Simulation summary

According to PBEsol, In₂Al₃As₅(100) surface (space group I4̄m2) (8.3 Å thick) has a calculated minimum direct band gap of 1.287 eV.

Experimentally, bulk ZnSnO3 (R-3) has an optical gap of 3.7 eV (at an unstated temperature, by optical absorption). At the PBE level, ZnSnO₃(001) surface (space group C2/m) (7.5 Å thick) shows a calculated minimum direct band gap of 1.846 eV.

At the HSE06 level, B₆N₃As₂P (space group P31m) shows a calculated minimum direct band gap of 0.900 eV.

Experimentally, bulk Ag2O (Pn-3m) has a band gap of 1.2 eV. At the PBE+D3(BJ) level, the (111) surface of cubic Ag2O (space group Pn-3m) (8.1 Å film) shows a calculated minimum direct band gap of 0.562 eV.